{"compound": "NiPtSiGe", "space_group": "Pm, monoclinic", "system": "1:1 superlattice", "method": "PET-OMat-S (machine-learned potential)", "mean atomic volume [Å3/atom]": 15}
{"compound": "Mg2LiAu", "space_group": "Fm-3m", "system": "1 + 1 superlattice", "method": "SevenNet-l3i5 (machine-learned potential)", "mean atomic volume [Å3/atom]": 18}
{"compound": "WZrN2", "space_group": "P-3m1, trigonal", "system": "3:3 superlattice", "method": "SevenNet-l3i5 (machine-learned potential)", "mean atomic volume [Å3/atom]": 11}
{"compound": "NiNbZr2Si4", "space_group": "Pm, monoclinic", "method": "PET-OMat-S (machine-learned potential)", "mean atomic volume [Å3/atom]": 16}
{"compound": "MoTeSe", "space_group": "P63mc, hexagonal", "method": "DFT (LDA)", "mean atomic volume [Å3/atom]": 22}
{"compound": "TiZrSr2O6", "space_group": "Pmm2, orthorhombic", "method": "rigid-ion Morse (force field)", "remark": "doubtful", "mean atomic volume [Å3/atom]": 13}
{"compound": "ScAlB2N4", "space_group": "P3m1", "system": "2 + 2 superlattice", "method": "PET-MAD-S 1.6 (machine-learned potential)", "mean atomic volume [Å3/atom]": 9}
{"compound": "Cd2TeSe", "space_group": "C2/m", "method": "DFT-PBE", "mean atomic volume [Å3/atom]": 26}
{"compound": "AlGaNAs", "space_group": "P3m1, trigonal", "method": "DFT-PBEsol", "mean atomic volume [Å3/atom]": 16}
{"compound": "Cd2ZnHgS2Se2", "space_group": "R3m", "system": "1 + 1 superlattice", "method": "PET-OMAD-S (machine-learned potential)", "mean atomic volume [Å3/atom]": 25}
{"compound": "SrO2", "space_group": "I4/mmm, tetragonal", "method": "SevenNet-0 (machine-learned potential)", "mean atomic volume [Å3/atom]": 15, "measured": "volume = 13.76 Å³/atom (diffraction)"}
{"compound": "AlSb", "method": "DFT-PBE", "mean atomic volume [Å3/atom]": 30, "measured": "volume = 28.86 Å³/atom (diffraction)"}
{"compound": "ZrHfCN", "space_group": "Pm, monoclinic", "system": "2:2 superlattice", "method": "DFT-r2SCAN", "mean atomic volume [Å3/atom]": 12}
{"compound": "MgGeO3", "space_group": "Cm, monoclinic", "method": "rigid-ion Morse (force field)", "mean atomic volume [Å3/atom]": 11, "measured": "MgGeO3 (C2/c): volume = 10.88 Å³/atom (293 K, diffraction)"}
{"compound": "Ga3Al3Sb2As4", "space_group": "Pm, monoclinic", "system": "1:1 superlattice", "method": "DFT-PBE", "mean atomic volume [Å3/atom]": 26}
{"compound": "Pt", "method": "PW91", "mean atomic volume [Å3/atom]": 16, "measured": "volume = 15.08 Å³/atom (diffraction)"}